First-principles data

When rhombohedral copper aluminum tantalum oxide (Cu6AlTa7O22) (R-3, No. 148) is calculated with r2SCAN+U, the average volume per atom is 11 Å^3/atom. We ran DFT (r2SCAN) on triclinic zinc zirconium tantalum oxide (ZnZrTa2O8) (P-1, No. 2) and found that its average volume per atom is 11 Å^3/atom. We ran DFT (r2SCAN) on monoclinic platinum hafnium oxide (Pt3HfO8) (P2/m, No. 10) and found that its average volume per atom is 12 Å^3/atom. When monoclinic Ag2Hg2GaAsSe6 (Cm, No. 8) is calculated with DFT (r2SCAN), the average volume per atom is 26 Å^3/atom. We ran r2SCAN+rVV10 on hexagonal Ta4C3P (P63/mmc, No. 194) and found that its average volume per atom is 12 Å^3/atom. When ZnGa5O8 (F-43m) is calculated with DFT (r2SCAN), the average volume per atom is 11 Å^3/atom. We ran DFT (r2SCAN) on IrBO3 (R-3c) and found that its average volume per atom is 9 Å^3/atom. We ran r2SCAN+U on cubic thallium nickel oxide (Tl2Ni2O7) (Fd-3m, No. 227) and found that its average volume per atom is 11 Å^3/atom. When orthorhombic Sn3As2Se (Immm, No. 71) is calculated with DFT (r2SCAN), the average volume per atom is 25 Å^3/atom. When rhombohedral CaScTaNbO3N3 (R3, No. 146) is calculated with hybrid DFT (HSE06), the average volume per atom is 12 Å^3/atom. We ran r2SCAN+U on tetragonal copper zinc oxide (Cu2ZnO4) (I41/a, No. 88) and found that its average volume per atom is 10 Å^3/atom. When rhombohedral titanium niobium nitride (Ti3NbN4) (R-3m, No. 166) is calculated with DFT (r2SCAN), the average volume per atom is 10 Å^3/atom. When hexagonal W2TeSe3 (P-6m2, No. 187) is calculated with HSE06+D3, the average volume per atom is 22 Å^3/atom. We ran DFT (r2SCAN) on half-Heusler ScPdBi and found that its average volume per atom is 23 Å^3/atom. We ran r2SCAN+D4 on Bi2S3 (C2/m) and found that its average volume per atom is 27 Å^3/atom. When Bi2S3 (Pnma) is measured, the volume is 24.91 Å³/atom (diffraction). We ran DFT (r2SCAN) on Mg2AgB3 (P-3m1) and found that its average volume per atom is 12 Å^3/atom. When orthorhombic calcium copper platinum oxide (CaCuPt2O6) (Cmmm, No. 65) is calculated with DFT (r2SCAN), the average volume per atom is 12 Å^3/atom. We ran DFT (r2SCAN) on tetragonal CdGa2SiP4 (P-42m, No. 111) and found that its average volume per atom is 21 Å^3/atom. We ran DFT (r2SCAN) on tetragonal LaOBr (lanthanum oxybromide) (P4/nmm, No. 129) and found that its average volume per atom is 22 Å^3/atom. Experimentally, it has a volume of 21.31 Å³/atom (diffraction). We ran DFT (r2SCAN) on trigonal potassium magnesium scandium sulfide (KMg2ScS4) (P-3m1, No. 164) and found that its average volume per atom is 23 Å^3/atom. We ran DFT (r2SCAN) on tetragonal ZnGa2GeN4 (I-42m, No. 121) and found that its average volume per atom is 11 Å^3/atom. When cubic Cs2ScRe(CN)6 (Fm-3m, No. 225) is calculated with r2SCAN+rVV10, the average volume per atom is 19 Å^3/atom. When monoclinic lithium scandium titanium boride (Li2ScTiB6) (P2/m, No. 10) is calculated with DFT (r2SCAN), the average volume per atom is 10 Å^3/atom. We ran DFT (r2SCAN) on tetragonal SrAu2Sn2 intermetallic (I4/mmm, No. 139) and found that its average volume per atom is 26 Å^3/atom.